First-principles data

Ga3AlAs2Sb2 (Pmm2); MACE-MPA-0 (machine-learned potential) (remark: without LO-TO splitting); top zone-centre optical mode: 311 cm-1
L12 Pt3Ag (Pm-3m); PET-OMat-S (machine-learned potential) (remark: without LO-TO splitting); top zone-centre optical mode: 186 cm-1
In2Ga2Se3Te (R3m); SevenNet-l3i5+D3(BJ) (machine-learned potential) (remark: without LO-TO splitting); top zone-centre optical mode: 263 cm-1
zincblende gallium nitride (F-43m); DFT-PBEsol (remark: without LO-TO splitting); top zone-centre optical mode: 537 cm-1 [observed: highest zone-centre phonon 552 cm⁻¹]
MoSi2-type Au2Al (I4/mmm), +2% biaxial strain in the (110) plane; DFT (r2SCAN) (remark: without LO-TO splitting); top zone-centre optical mode: 227 cm-1
ZrGeSb (P4/nmm), ε_[001] = +2%, uniaxial; DFT (r2SCAN) (remark: without LO-TO splitting); top zone-centre optical mode: 206 cm-1
AgCu5 (P4/mmm), ε_[110] = -0.75%, uniaxial; DFT (r2SCAN) (remark: doubtful: the k-mesh, or the interpolation on it, may be too coarse; without LO-TO splitting); top zone-centre optical mode: 246 cm-1
Zr4InC2Se (P-6m2); DFT-PBEsol (remark: without LO-TO splitting); top zone-centre optical mode: 573 cm-1
NiAs-type palladium monotelluride, under biaxial strain of +1% in the (0001) plane; DFT-PBEsol (remark: without LO-TO splitting); top zone-centre optical mode: 194 cm-1
MgSr2Zn (P4/mmm); hybrid DFT (HSE06) (remark: without LO-TO splitting); top zone-centre optical mode: 161 cm-1
Ag5InF8 (C2/m); PET-MAD-S 1.6 (machine-learned potential) (remark: without LO-TO splitting); top zone-centre optical mode: 464 cm-1
B5AlN4As2 (P3m1); DFT-PBEsol (remark: without LO-TO splitting); top zone-centre optical mode: 1091 cm-1